First-principles data

Formula & Symmetry & Case & Method & Result & lab value \\
\hline
rubidium sodium zinc sulfide (RbNaZnS$_{2}$) & No. 15 & - & RS-DDH+SOC & calculated direct band gap 4.241 eV & - \\
Li$_{2}$GeMoN$_{4}$ & No. 82 & - & SOGGA & calculated direct band gap 1.693 eV & - \\
Ca2In2Se5 & P-3m1 & - & GW (G₀W₀@r²SCAN) & calculated direct band gap 1.439 eV & - \\
rubidium sodium gold arsenide (RbNaAuAs) & No. 40 & - & DFT-HSE06 & calculated direct band gap 1.634 eV & - \\
potassium scandium sulfide (KScS$_{2}$) & No. 164 & - & HISS & calculated direct band gap 3.952 eV; harmonic average of the effective mass of holes over crystal directions 0.506 mₑ; isotropic shear modulus μ (Hill approximation) 32.60 GPa; Hill Young's modulus E$_{H}$ 81.36 GPa; elastic stiffness c11 108.3 GPa; elastic stiffness c12 34.07 GPa & - \\
sodium yttrium lutetium fluoride (NaYLuF$_{7}$) & No. 38 & - & AM05 & calculated direct band gap 5.840 eV & - \\
potassium thallium tantalum selenide (K$_{2}$TlTaSe$_{4}$) & No. 121 & -3.6% (001) biaxial strain, out-of-plane dimension fixed & ωB97X & calculated direct band gap 7.309 eV & - \\
MgMoN2 & P63/mmc & +3% biaxial strain in the (0001) plane & DFT-HSE06 & calculated direct band gap 2.220 eV & - \\
Al$_{3}$AsSb$_{2}$ & No. 156 & at p = 2 GPa & DFT-HSE06 & calculated direct band gap 1.204 eV & - \\
ScLuTe$_{2}$BrCl & No. 25 & +3% (001) biaxial strain, out-of-plane dimension fixed & HSE06+D3 & calculated direct band gap 2.025 eV; E$_{strained}$ − E$_{unstrained}$ 16.61 meV per atom; average in-plane stress (σ$_{xx}$ + σ$_{yy}$)/2 (tensile > 0) 2.553 GPa & - \\
HfS$_{3}$ (hafnium trisulfide) & No. 11 & -4.5% strain along the [010] axis, no transverse cell relaxation & HSE06+D3(BJ) & calculated direct band gap 1.575 eV & HfS3 (monoclinic ZrSe3-type, P21/m): smallest direct gap = 2.3 eV (nanostructure, UV-vis-NIR absorption) \\
Sc$_{2}$Sr$_{3}$O$_{5}$S & No. 123 & (001) in-plane biaxial strain of +1.5% & DFT-HSE06 & calculated direct band gap 4.620 eV & - \\
Zn$_{3}$CdS$_{3}$Se & No. 160 & - & AM05 & calculated direct band gap 1.292 eV & - \\
indium aluminum antimonide (InAl$_{3}$Sb$_{4}$) & No. 121 & (100) in-plane biaxial strain of -2% & DFT-HSE06 & calculated direct band gap 1.654 eV & - \\
ScAgSe2 & P3m1 & - & HLE17 & calculated direct band gap 1.828 eV & - \\
Ga$_{2}$Cu$_{2}$SeTe$_{3}$ & No. 5 & (001) in-plane biaxial strain of -3.6% & mTASK & calculated direct band gap 1.148 eV & - \\